Calculated properties

AlN [F-43m], +3% biaxial strain in the (001) plane by mBEEF → atomic volume 10.6 Å^3/atom; vs observed: unstrained AlN (P63mc): volume = 10.43 Å³/atom (diffraction)
monoclinic S1 Si2 Te3 [Cm, no. 8] by vdW-DF2 → atomic volume 37.3 Å^3/atom
hexagonal Ag2 Hf1 [P6/mmm, no. 191] by TM → atomic volume 17.9 Å^3/atom
monoclinic Bi1 In1 P1 Tl1 [Cc, no. 9] by r²SCAN+D3(BJ) → atomic volume 32.0 Å^3/atom
tetragonal Mg1 Ni1 P1 [I4/mmm, no. 139] by PET-OMat-S (machine-learned potential) → atomic volume 14.2 Å^3/atom
orthorhombic Ca3 O1 Si1 [Imma, no. 74], -1% (001) biaxial strain by PET-MAD-S 1.6 (machine-learned potential) → atomic volume 20.4 Å^3/atom; vs observed: unstrained Ca3 O1 Si1 (Pnma): volume = 20.98 Å³/atom (diffraction)
monoclinic Bi1 Na2 O4 Y1 [P2/m, no. 10], P = 2.5 GPa by DFT (LDA) → atomic volume 13.4 Å^3/atom
cubic Ga1 Mn2 W1 [Fm-3m, no. 225] by DFT-HSE06 → atomic volume 15.0 Å^3/atom
tetragonal yttrium oxyfluoride [P4/nmm, no. 129] by MACE-MPA-0 (machine-learned potential) → atomic volume 12.2 Å^3/atom; vs observed: YOF (R-3m): volume = 13.10 Å³/atom (diffraction)
YTi2Ru3 [P4/mmm] by mBEEF → atomic volume 15.9 Å^3/atom
rhombohedral Al1 B2 Ga1 O7 Sr1 [R3, no. 146], +1.5% (0001) biaxial strain by r²SCAN0 → atomic volume 14.3 Å^3/atom
rhombohedral tricalcium silicate [R3m, no. 160], uniaxial [0001] strain of -0.5% by DFT-r2SCAN → atomic volume 13.6 Å^3/atom; vs observed: unstrained Ca3SiO5 (R3m): volume = 13.10 Å³/atom (diffraction)
tetragonal Ge1 Mo1 Si1 [P4/mmm, no. 123] by vdW-DF2 → atomic volume 15.7 Å^3/atom
tetragonal Li1 S2 Y1 [P4/mmm, no. 123] by DFT-HSE06 → atomic volume 20.1 Å^3/atom
tetragonal BaPbO3 [I4/mcm] by optPBE-vdW → atomic volume 16.5 Å^3/atom; vs observed: BaPbO3 (C2/m): volume = 15.47 Å³/atom (diffraction)
tetragonal Mg2 Te5 Zn3 [I-4m2, no. 119] by DFT-r2SCAN → atomic volume 30.6 Å^3/atom
CdSnO3 [P21/m], -2.25% uniaxial strain along [010] by r²SCAN+D3(BJ) → atomic volume 14.7 Å^3/atom
cubic Si1 W1 [P2_13, no. 198] by SCAN → atomic volume 14.2 Å^3/atom
V5Cu [Cmmm] by DFT-PBEsol → atomic volume 12.7 Å^3/atom
hexagonal B2 Co3 Sc1 [P6/mmm, no. 191] by DFT-r2SCAN → atomic volume 10.0 Å^3/atom; vs observed: volume = 10.23 Å³/atom (diffraction)
trigonal Hg4 S7 Se1 Zn4 [P3m1, no. 156] by DFT-PBEsol → atomic volume 22.5 Å^3/atom
orthorhombic Ca2 Co1 O3 [Immm, no. 71] by DFT-r2SCAN → atomic volume 12.2 Å^3/atom; vs observed: Ca2 Co1 O3 (Cm): volume = 19.71 Å³/atom (diffraction)
epsilon-tantalum mononitride [P-62m, no. 189] by HSEsol → atomic volume 11.1 Å^3/atom; vs observed: volume = 11.34 Å³/atom (diffraction)
monoclinic Al1 Ga3 N1 Sb3 [Pm, no. 6] by PET-MAD-S 1.6 (machine-learned potential) → atomic volume 23.3 Å^3/atom
Fe2AlB2 [Cmmm] by MACE-MPA-0 (machine-learned potential) → atomic volume 8.6 Å^3/atom; vs observed: volume = 9.28 Å³/atom (diffraction)
tetragonal Ca1 N1 Pt1 Si1 [P4/nmm, no. 129] by DFT-PBEsol → atomic volume 15.7 Å^3/atom
cubic Ru2 W1 Zn1 [Fm-3m, no. 225], P = 5 GPa by vdW-DF3-opt1 → atomic volume 13.7 Å^3/atom
cubic Ag4 Ca1 Pd1 [F-43m, no. 216], -0.5% (111) biaxial strain by DFT-HSE06 → atomic volume 19.6 Å^3/atom
In4GaAlP2As4 [P1] by SCAN+rVV10 → atomic volume 25.1 Å^3/atom
tetragonal Hg2 Mg1 S4 Zn1 [I-42m, no. 121] by r²SCAN+rVV10+SOC → atomic volume 23.0 Å^3/atom
orthorhombic At1 Cl2 Li3 [Imm2, no. 44], +1.2% (001) biaxial strain by PET-MAD-S 1.6 (machine-learned potential) → atomic volume 24.9 Å^3/atom
monoclinic Br4 Ca1 Sr1 [P2/m, no. 10] by r²SCAN+D3(BJ) → atomic volume 34.6 Å^3/atom